First-principles data

| compound | symmetry | case | theory | remark | result | measured |
|---|---|---|---|---|---|---|
| CdNRhSr2 | P4/mmm | -1% uniaxial deformation along [001] | revTPSS | - | density of states within about 0.2 eV of the Fermi energy 0.404 states/eV per atom | - |
| AlCN4Zr4 | Imm2 | - | r2SCAN meta-GGA | - | density of states within about 0.2 eV of the Fermi energy 0.226 states/eV per atom | - |
| Ru4Ni5 | I4/mmm | - | DFT (PBEsol) | - | density of states within about 0.2 eV of the Fermi energy 1.489 states/eV per atom; G_Hill 129.3 GPa; polycrystalline Young's modulus (Hill) 334.8 GPa; C11 467.7 GPa; C12 130.6 GPa; C13 207.5 GPa | - |
| Cu4NiRu5 | P3m1 | - | DFT (PBEsol) | - | density of states within about 0.2 eV of the Fermi energy 1.002 states/eV per atom; degree of spin polarisation around E_F 0.09 % | - |
| AgGa2In4La | P4/mmm | - | DFT (PBEsol) | - | density of states within about 0.2 eV of the Fermi energy 0.279 states/eV per atom | - |
| Bi2CdSn | Fm-3m | at a pressure of 3 GPa | HSE06 hybrid DFT | - | density of states within about 0.2 eV of the Fermi energy 0.496 states/eV per atom; Fermi-surface average of v_F 9.941 10⁵ m/s | - |
| Mo3Ti2 | R-3m | - | r2SCAN meta-GGA | - | density of states within about 0.2 eV of the Fermi energy 0.952 states/eV per atom | - |
| Al3La2Ni4Si | P-4m2 | in the La2Pd4Al3Si lattice | r2SCAN meta-GGA | doubtful | density of states within about 0.2 eV of the Fermi energy 0.709 states/eV per atom | - |
| Al5TiW2 | P4/mmm | - | optB88-vdW | - | density of states within about 0.2 eV of the Fermi energy 0.633 states/eV per atom | - |
| delafossite CoO2Pt | - | - | DFT (PBEsol) | - | density of states within about 0.2 eV of the Fermi energy 0.197 states/eV per atom; Fermi-surface average of v_F 5.646 10⁵ m/s | - |
| VS | Pnma | - | vdW-DF-cx | - | density of states within about 0.2 eV of the Fermi energy 0.939 states/eV per atom | - |
| Ni3Ge | P63/mmc | - | r2SCAN meta-GGA | - | density of states within about 0.2 eV of the Fermi energy 0.648 states/eV per atom | - |
| rock-salt GaTe | - | at a pressure of 4 GPa | HISS | - | density of states within about 0.2 eV of the Fermi energy 0.337 states/eV per atom; Fermi-surface average of v_F 13.12 10⁵ m/s | - |
| CoAgRu6 | P2/m | - | DFT (PBEsol) | - | density of states within about 0.2 eV of the Fermi energy 1.077 states/eV per atom; degree of spin polarisation around E_F -16.73 %; maximum atom-resolved spin moment 1.479 μ_B | - |
| CuMo2Ti3 | P4/mmm | - | HISS | - | density of states within about 0.2 eV of the Fermi energy 0.721 states/eV per atom; C11 223.2 GPa; C12 129.7 GPa; C13 106.3 GPa; C33 231.9 GPa; C44 -227.7 GPa | - |
| Al3GaPd2Sc3 | P-6 | - | vdW-DF-C09 | - | density of states within about 0.2 eV of the Fermi energy 0.578 states/eV per atom | - |
| O'3-NaNiO2 | C2/m | ε_biax = +1.5% in the (001) plane, all other strains zero | DFT (PBEsol) | - | density of states within about 0.2 eV of the Fermi energy 0.243 states/eV per atom; Fermi-surface average of v_F 1.349 10⁵ m/s; degree of spin polarisation around E_F 83.97 %; maximum atom-resolved spin moment 0.703 μ_B; energy difference ΔE with respect to the unstrained lattice 4.150 meV per atom; average in-plane stress (σ_xx + σ_yy)/2 (tensile > 0) 4.771 GPa | unstrained NaNiO2 (monoclinic Jahn-Teller distorted layered structure, C2/m): ordered moment = 1 μB (powder, for Ni, neutron diffraction) |
| MoReS6Ti | P3m1 | - | rVV10 | - | density of states within about 0.2 eV of the Fermi energy 0.496 states/eV per atom; degree of spin polarisation around E_F 18.04 %; maximum atom-resolved spin moment 0.138 μ_B | - |
| Br2Cl4CsIrRb | I-4m2 | +2.4% isotropic strain within the (001) plane | DFT (PBEsol) | doubtful: the average over energy may be far from the value at the Fermi level itself, and can even change the other way | density of states within about 0.2 eV of the Fermi energy 0.800 states/eV per atom | - |
| CNb2Si2Y2 | C2/m | in the Y2Cr2CSi2 lattice | optB88-vdW | - | density of states within about 0.2 eV of the Fermi energy 0.710 states/eV per atom | - |
| AlTaW6 | P4/mmm | - | HSE06 hybrid DFT | - | density of states within about 0.2 eV of the Fermi energy 0.542 states/eV per atom | - |
| Ag3Bi2Ce | P-3m1 | - | DFT (PBEsol) | doubtful | density of states within about 0.2 eV of the Fermi energy 1.728 states/eV per atom | - |
| La4O3 | I4/mmm | -0.5% isotropic strain within the (001) plane | HSE06 hybrid DFT | - | density of states within about 0.2 eV of the Fermi energy 0.437 states/eV per atom | - |
| PtAu2AgIn2 | R3m | - | r²SCAN+SOC | - | density of states within about 0.2 eV of the Fermi energy 0.379 states/eV per atom | - |